First-principles data

DFT (PBE) predicts that Al1 Co3 U2 (#194) has a net magnetic moment μ of 0.07 μ_B/atom.

vdW-DF-cx gives Br2 Ge1 La2 (#166) a mass density of 5.13 g/cm^3.

r2SCAN+rVV10 predicts that Bi2CuCoO6 (R3) has a maximum local magnetic moment of 0.79 μB, a magnetization of 0.21 T, an abs(P(EF)) of 100 % and an energy of the lowest non-ferromagnetic order relative to the ferromagnetic state of 36 meV per magnetic atom.

r2SCAN meta-GGA predicts that Ag2 Be1 O2 (#72) has a heat of formation of -0.91 eV atom⁻¹.

r2SCAN+rVV10 predicts that Cr1 Ga1 Ni8 (#83) has a maximum local magnetic moment of 2.36 μB, a magnetization of 0.64 T, an abs(P(EF)) of 36 % and an energy of the lowest non-ferromagnetic order relative to the ferromagnetic state of 39.1 meV per magnetic atom.

r2SCAN+U+rVV10 gives Cl6 Co1 Cu1 Tl2 (#36) a maximum local magnetic moment of 2.59 μB, a magnetization of 0.10 T and an energy of the lowest non-ferromagnetic order relative to the ferromagnetic state of 7 meV per magnetic atom.

HSE06 hybrid DFT gives Bi3 Li3 Mg5 Sn1 (#160) a theoretical smallest direct gap of 0.94 eV, a mass density of 4.75 g/cm^3 and an energy above the convex hull of competing phases of 4 meV/atom.

r2SCAN meta-GGA predicts that Li7 O6 Sb1 (#146) has a mass density of 3.44 g/cm^3, an energy above the convex hull of competing phases of 23 meV/atom and a cohesive energy of the solid of 4.19 eV atom⁻¹.

DFT (PBE) gives K2 P2 Pt1 (#63) a mass density of 4.08 g/cm^3 and a cohesive energy of the solid of 3.40 eV atom⁻¹.

r2SCAN+rVV10 gives Mn2 O1 Se1 (#115) a maximum local magnetic moment of 3.74 μB, a magnetization of 0.00 T and an energy of the lowest non-ferromagnetic order relative to the ferromagnetic state of -336 meV per magnetic atom.

HSEsol predicts that Cu3 S2 Tl1 (#164) has a net magnetic moment μ of 0.00 μ_B/atom.

HSE06 hybrid DFT gives Ca1 Sb4 Sr4 (#64) a theoretical smallest direct gap of 0.91 eV.

DFT (PBE) predicts that Al1 Nb1 Ru1 V1 (#216) has a volume per atom of 15.2 Å^3/atom.

r2SCAN meta-GGA predicts that F2 O1 Sb2 Sr2 Ti2 (#139) has a shear elastic modulus of 44 GPa and a Young's modulus of elasticity of 108 GPa.

r2SCAN meta-GGA predicts that K1 O2 Yb1 (#166) has a heat of formation of -2.78 eV atom⁻¹.

r2SCAN+rVV10 predicts that Co1 Mn1 Mo1 O6 (#113) has a volume per atom of 10.1 Å^3/atom.

DFT (PBE) predicts that CsCu3O2 (P-3m1) has a volume per atom of 22.4 Å^3/atom. Experimentally, it has a volume of 21.65 Å³/atom (diffraction).

DFT (PBE) gives H6 Na2 Pt1 (#225) a mass density of 4.12 g/cm^3 and a cohesive energy of the solid of 2.73 eV atom⁻¹.

r2SCAN+D4 gives B3 O6 Sb1 (#5) a net magnetic moment μ of 0.00 μ_B/atom.

HSEsol predicts that Cu2 K1 P1 (#129) has a theoretical bandgap energy of 0.91 eV.

r2SCAN0 gives silicon dioxide (#46) a theoretical smallest direct gap of 8.50 eV and a mass density of 2.16 g/cm^3. In the lab, SiO2 (P42/mnm) shows an optical gap of 8.75 eV (single crystal, 290 K, optical absorption threshold). In the lab, SiO2 (moganite, C2/c) shows a density of 2.52 g/cm³.

r2SCAN meta-GGA predicts that Na2 O6 Sn1 Te1 (#14) has a theoretical smallest direct gap of 2.07 eV.

optB86b-vdW gives RhO(OH) (R3m) a volume per atom of 9.3 Å^3/atom.

HSE06 hybrid DFT gives Fe2 Ir1 O8 Tc1 (#3) a net magnetic moment μ of 0.00 μ_B/atom.

r2SCAN meta-GGA gives IrCdIn2 (Cmcm) a net magnetic moment μ of 0.00 μ_B/atom.

r2SCAN meta-GGA predicts that C1 N1 Th1 (#12) (spin-paired calculation) has a theoretical smallest direct gap of 2.41 eV.

r2SCAN meta-GGA predicts that Ir7 Np12 (#148) has a mass density of 15.28 g/cm^3, an energy above the convex hull of competing phases of 152 meV/atom, a cohesive energy of the solid of 5.80 eV atom⁻¹ and a total DOS at the Fermi energy of 1.06 per eV per atom.

r2SCAN meta-GGA predicts that CaFe2ZrO6 (C2/c) has a theoretical bandgap energy of 2.59 eV.

DFT (PBE) gives La2 Li1 O6 Ta1 (#14) a heat of formation of -3.12 eV atom⁻¹.

r2SCAN+rVV10 predicts that Bi1 Lu1 O3 (#62) has a heat of formation of -2.56 eV atom⁻¹.

HSE06 hybrid DFT predicts that Hf1 La1 N3 (#59) has a net magnetic moment μ of 0.00 μ_B/atom.

r2SCAN meta-GGA predicts that Cr1 Na1 O4 P1 (#15) (bands: r2scan) has a frontier d-electron bandwidth W of 2.15 eV, a dominant hopping parameter t for the frontier d bands of 0.178 eV and a spread of the on-site energies of the frontier d orbitals of 1.21 eV.